First-principles data

PBEsol+DMFT predicts that NbCr₃C₂N₂ (C2/m, monoclinic) has a largest lasting moment of a d shell in the paramagnet of 0.230 μB, a largest instantaneous moment of a d shell of 1.921 μB and a mass enhancement of the quasiparticles of 1.322.
Experiment gives HfAs2 (Pnma) a = 6.768, b = 3.672, c = 8.934 Å (powder X-ray diffraction, on the paper's own axes). DFT-r2SCAN predicts that hafnium arsenide (HfAs₂) (Pnma, orthorhombic) has a lattice constant a of 6.796 Å, a lattice constant b of 3.689 Å, a lattice constant c of 8.961 Å, a density of 9.707 g/cm³ and a mean distance to the nearest neighbour of 2.702 Å.
DFT-HSE06 predicts that Cs2BaCdAs2 (C2) has a formation energy of -0.66 eV/atom.
OFR2 predicts that SnSiO₄ (R3m, rhombohedral) has a formation energy of -1.96 eV/atom.